Calculations on the (11-20) surface of In4GaP3Sb2 [R3m] (4.3 Å film) with GGA-PBE yield a theoretical smallest direct gap of 1.771 eV. Experiment gives PbBr2 (Pnma) an optical gap of 3.97 eV (8 K, polarized reflectance). With rVV10, we obtain for PbBr2 [R-3m] a theoretical smallest direct gap of 2.267 eV. With GGA-PBEsol, we obtain for a two-dimensional crystal of Sb<sub>2</sub>Se<sub>2</sub>Te [R-3m, rhombohedral] (layer number N = 1) a theoretical smallest direct gap of 1.001 eV. Calculations on a two-dimensional crystal of ZrAsBr [P3m1, trigonal] (3 monolayers) with PBE+D3(BJ) yield a theoretical smallest direct gap of 0.463 eV. Experiment gives bulk GaAs0.2Sb0.8 (alloy, F-43m) a band gap of 0.68 eV (polycrystal, 300 K, optical). Calculations on Ga<sub>5</sub>AsSb<sub>4</sub>(100) [Imm2, orthorhombic] (t<sub>film</sub> = 4.3 Å) with GGA-PBE yield a theoretical smallest direct gap of 1.293 eV. With GGA-PBE, we obtain for a (11-20)-oriented trigonal Pb3SSeTe surface [P3m1] (8.9 Å thick) a theoretical smallest direct gap of 1.281 eV. With HSE06@PBE, we obtain for Li<sub>3</sub>AlGa<sub>2</sub>S<sub>6</sub> [C2, monoclinic] a theoretical smallest direct gap of 2.590 eV. With GGA-PBE, we obtain for Pb<sub>2</sub>SnS<sub>3</sub>(010) [P2<sub>1</sub>/m, monoclinic] (t<sub>film</sub> = 8.4 Å) a theoretical smallest direct gap of 1.487 eV. With GGA-PBE, we obtain for the (100) surface of SiHfO4 [P4/nbm] (10.1 Å film) a theoretical smallest direct gap of 4.169 eV. With PBE0@PBE, we obtain for CaZnF<sub>4</sub>(010) [Cmmm, orthorhombic] (t<sub>film</sub> = 3.5 Å) a theoretical smallest direct gap of 6.703 eV. In the lab, bulk Te (P3121) shows a band gap of 0.33 eV (0 K). Calculations on trigonal Te(0001) [P3<sub>1</sub>21, trigonal] (t<sub>film</sub> = 5.9 Å) with HSE06+D3(BJ) yield a theoretical smallest direct gap of 1.454 eV. Experimentally, bulk GaP (F-43m) has a smallest direct gap of 2.78 eV (298 K, at zone centre). Calculations on the (110) surface of zinc-blende GaP [F-43m] (13.5 Å film) with vdW-DF-C09 yield a theoretical smallest direct gap of 1.688 eV. Calculations on the (010) surface of monoclinic NaOH [P21/m] (10.1 Å film) with HSE06 hybrid DFT yield a theoretical smallest direct gap of 4.112 eV. With HSE06 hybrid DFT, we obtain for the (11-20) surface of ScGaN2 [P3m1] (10.2 Å film) a theoretical smallest direct gap of 2.902 eV. Calculations on the (100) surface of HfGeO4 [Cmmm] (13.1 Å film) with HSE06@PBE yield a theoretical smallest direct gap of 2.675 eV. Calculations on GeSi<sub>2</sub>N<sub>4</sub> [P2<sub>1</sub>/m, monoclinic] with GLLB-SC yield a theoretical smallest direct gap of 6.129 eV. With GGA-PBE, we obtain for wolframite-type ZnWO<sub>4</sub> a theoretical smallest direct gap of 2.868 eV. With PBE+D3(BJ), we obtain for BaCO<sub>3</sub>(001) [Pnma, orthorhombic] (t<sub>film</sub> = 8.9 Å) a theoretical smallest direct gap of 3.414 eV. With GGA-PBEsol, we obtain for GaAlS<sub>3</sub>(100) [C2/m, monoclinic] (t<sub>film</sub> = 7.6 Å) a theoretical smallest direct gap of 0.832 eV. With HSE06+D3(BJ), we obtain for Mg<sub>3</sub>ZnO<sub>4</sub> [C2/m, monoclinic] a theoretical smallest direct gap of 5.242 eV. Calculations on the (100) surface of MgTaNbO6 [P-421m] (7.1 Å film) with HSE06@PBE (remark: doubtful: the step to a band edge, which was taken from another method's bands, may not hold here) yield a theoretical smallest direct gap of 4.876 eV. With HSE06@PBE, we obtain for 2H-SiGe(11-20) (3.9 Å film with H-terminated surfaces) a theoretical smallest direct gap of 4.065 eV. Experiment gives GeSe (Pnma) a smallest direct gap of 1.52 eV (nanostructure, 4 layers, diffuse reflectance). With GGA-PBEsol, we obtain for a two-dimensional crystal of α-GeSe [Pnma, orthorhombic] (3 monolayers) a theoretical smallest direct gap of 0.889 eV. As measured, bulk SnS2 (CdI2 type (C6), P-3m1) has a smallest direct gap of 2.88 eV (direct transition, optical absorption). With PBE+D3(BJ), we obtain for a two-dimensional crystal of 1T-SnS<sub>2</sub> (4 monolayers) a theoretical smallest direct gap of 1.643 eV. With HSE06@PBE, we obtain for AlTaO<sub>4</sub>(110) [I4<sub>1</sub>md, tetragonal] (t<sub>film</sub> = 6.9 Å) a theoretical smallest direct gap of 5.350 eV. Calculations on Ba<sub>2</sub>CaB<sub>2</sub>O<sub>6</sub>(100) [C2/m, monoclinic] (t<sub>film</sub> = 4.2 Å) with HSE06@PBE yield a theoretical smallest direct gap of 3.709 eV. In the lab, bulk ZnO (wurtzite, P63mc) shows a band gap of 3.4 eV (300 K). Calculations on the (110) surface of rock-salt ZnO [Fm-3m] (15.1 Å film) with r2SCAN meta-GGA yield a theoretical smallest direct gap of 0.609 eV. Experimentally, PbO (P4/nmm) has a smallest direct gap of 2.84 eV (300 K, optical absorption). With DFT-LDA, we obtain for massicot (PbO) a theoretical smallest direct gap of 2.261 eV. Calculations on YAlN<sub>2</sub>(11-20) [P3m1, trigonal] (t<sub>film</sub> = 5.2 Å) with GGA-PBE yield a theoretical smallest direct gap of 1.358 eV. With HSE06@PBE, we obtain for a two-dimensional crystal of Ge<sub>2</sub>NCl [Pmn2<sub>1</sub>, orthorhombic] (layer number N = 1) a theoretical smallest direct gap of 1.713 eV. With HSE06@PBE, we obtain for Mo<sub>3</sub>S<sub>4</sub>Se<sub>2</sub> [Cm, monoclinic] a theoretical smallest direct gap of 1.665 eV. With TPSS, we obtain for a sheet of Sn2SSe3 [Cm] (1 layer) a theoretical smallest direct gap of 1.051 eV.